Calculated properties

| Compound | Space group | System | experiment | Theory | Remark | Result |
|---|---|---|---|---|---|---|
| NbW2Mo | P2/m | +2% (001) biaxial strain | - | AM05 | - | volume 16.2 Å³/atom |
| CaPt2Al9 | P6/mmm | +2% (0001) biaxial strain | - | PBEsol | - | density of states within about 0.4 eV of the Fermi level 0.367 states/eV per atom |
| ordered Hf0.5Zr0.5Se2 | C2/m | shear strain of +2.25% between the [010] and [001] directions | - | PBE+D3(BJ) | - | energy relative to the unstrained cell 1.780 meV/atom; shear stress 1.044 GPa |
| NaCrSe2 | R-3m | - | - | MACE-MPA-0 (machine-learned potential) | - | formation energy -0.81 eV/atom |
| SrSnTi2Se6 | P4/mmm | - | - | PBE | - | formation energy -0.89 eV/atom |
| 1T-titanium diselenide | - | -2% (0001) biaxial strain | - | rev-vdW-DF2 | - | lowest optical phonon at the zone centre (negative if imaginary) 138.3 cm⁻¹ |
| rutile tungsten dioxide | P4_2/mnm | - | WO2 (P21/c): volume 11.09 Å³/atom (diffraction) | PBEsol | - | volume 11.0 Å³/atom |
| Ti6AgAu | I4/mmm | - | - | EAM (force field) | - | volume 18.0 Å³/atom |
| Li2MnO2F | Cc | (001) plane strained biaxially by +2%, remaining dimensions unchanged | - | PBEsol | - | mean distance to the nearest neighbour 1.952 Å; shortest distance from O to its first shell of neighbours 1.901 Å; longest distance from O to its first shell of neighbours 2.342 Å |
| BaSnN3 | Pm-3m | - | - | PW91 | - | density of states within about 0.2 eV of the Fermi level 1.206 states/eV per atom |
| LiMgSn | P63/mmc | - | - | MACE-MPA-0 (machine-learned potential) | without LO-TO splitting | highest zone-center phonon 272 cm-1 |
| MgZnTi2O6 | Cm | - | - | rigid-ion Morse (force field) | doubtful: it relaxed to a cell whose proportions differ from the given one's by over 8% | volume 11.4 Å³/atom |
| ordered In0.75Ga0.25Se | I-42m | - | - | r2SCAN | - | lowest optical phonon at the zone centre (negative if imaginary) -41.40 cm⁻¹ |
| HfWAl | P-6m2 | on the lattice of TiWAl | - | PBEsol | - | mean distance to the nearest neighbour 2.618 Å; mean distance from the Hf site to its 11 nearest neighbours 2.783 Å |
| MnFe2Ni3 | P4/mmm | - | - | MEAM (force field) | - | elastic constant C44 75.93 GPa |
| LaZn2 | P6/mmm | shear strain of +0.75% between the [1-100] and [0001] directions | - | PET-OMat-S (machine-learned potential) | - | energy relative to the unstrained cell 0.042 meV/atom; shear stress 0.082 GPa |
| ordered ZnSe0.5Te0.5 | P-4m2 | +2% strain along [110], no Poisson relaxation | - | Stillinger-Weber (force field) | - | energy relative to the unstrained cell 3.340 meV/atom; uniaxial stress, positive in tension 2.058 GPa |
| LiSbTe2 | R-3m | - | - | PBEsol | - | bulk modulus 38 GPa |
| Ti2Ag | I4/mmm | +3% strain along [110], no Poisson relaxation | - | EAM (force field) | - | lowest optical phonon at the zone centre (negative if imaginary) 100.2 cm⁻¹ |
| ordered Ge0.5Si0.5O2 | C2 | - | - | PBE | - | volume 16.1 Å³/atom |
| BaIn2Al2 | Imm2 | +1.2% (001) biaxial strain | - | PBEsol | - | lattice constant a 4.781 Å; lattice constant b 4.793 Å; lattice constant c 11.45 Å; density 5.328 g/cm³; mean distance to the nearest neighbour 2.918 Å; shortest distance from Al to its first shell of neighbours 2.705 Å |
| BeCd2ZnSe4 | Pm | +0.75% (100) biaxial strain | - | PBE | - | calculated smallest direct gap 0.963 eV |
| PdPtNi2 | P2/m | - | - | EAM (force field) | - | lowest optical phonon at the zone centre (negative if imaginary) 72.73 cm⁻¹ |
| BaSrCaMgSn2O8 | P3m1 | - | - | PBE | - | density 4.989 g/cm³; mean distance to the nearest neighbour 2.075 Å; lattice constant a 5.861 Å; lattice constant c 7.327 Å; mean distance from the Sn site to its 4 nearest neighbours 1.961 Å |
| TaNbO4 | Cmmm | at 5 GPa | - | PBEsol | - | lattice constant a 6.932 Å; lattice constant b 6.941 Å; lattice constant c 2.859 Å; density 8.157 g/cm³; mean distance to the nearest neighbour 1.998 Å |
| Ta5MoN6 | P-6m2 | -1.2% (0001) biaxial strain | - | WC | - | calculated band gap 0.00 eV |
| orthorhombic platinum silicide | - | - | formation enthalpy -120 kJ/mol, or -0.62 eV/atom (298.15 K) | r2SCAN | doubtful: it includes the strain energy of another functional's geometry | formation energy -0.69 eV/atom |
| Ti2Cr3AuGa3 | P6_3/mcm | - | - | PBE | - | volume 15.6 Å³/atom |
| InTaN2O | C2/m | - | - | PBEsol | - | calculated band gap 0.60 eV |
| Cs2Li2TeSe3 | P3m1 | at 0.5 GPa | - | PBE | - | lattice constant a 5.282 Å; density 3.758 g/cm³; mean distance from the Cs site to its 6 nearest neighbours 3.482 Å |
| CaHfV2O8 | I-4m2 | - | - | PBE+U | - | largest spin moment on one atom 0.000 μB |
| Pd3Bi2S2 | R-3m | shear strain of +3.6% between the [0001] and [1-100] directions | - | r2SCAN | - | density of states within about 0.2 eV of the Fermi level 0.410 states/eV per atom |